optPBE-vdW gives phosphorus at the magnesium position in wolframite-type MgMoO4 (1 in 4) a calculated largest spacing between adjacent energy levels near the Fermi level of 1.899 eV and a calculated energy separation between the highest filled and lowest empty states of 0.022 eV. Experimentally, MgMoO4 (C2/m) has an optical gap of 4.97 eV (the energy at which the edge's Urbach tails converge, from 100 to 500 K, by optical absorption, on a single crystal).